formula	symmetry	system	theory	remark	calculated band gap E_g [eV]	experiment
ruthenarsenite (ruthenium arsenide)	-	-	SCAN	-	0.00	-
MoNbS4	P-6m2, no. 187	-	PBE+D3(BJ)	-	0.00	-
Sn3SSe5	P3m1, no. 156	on the lattice of Pt3SSe5	HSEsol	-	0.00	unstrained Sn3SSe5 (alloy, P-3m1): optical gap = 1.41 eV (300 K, piezoreflectance)
LiCuTi4S8	F-43m	-	GGA-PBEsol	-	0.00	-
LiH	Fm-3m	-	PBEsol0	-	3.90	-
Al6P3As2Sb	Cm	-	GGA-PBEsol	doubtful: it relaxed to a cell whose proportions differ from the given one's by over 8%	0.63	-
Ti2CN	Cmmm, no. 65	+3% shear strain between [100] and [010]	LAK	-	0.00	-
ordered Cd0.5Zn0.5S	P3m1, no. 156	-3.6% uniaxial strain along [0001], other dimensions held	HSE06@PBE	-	2.64	-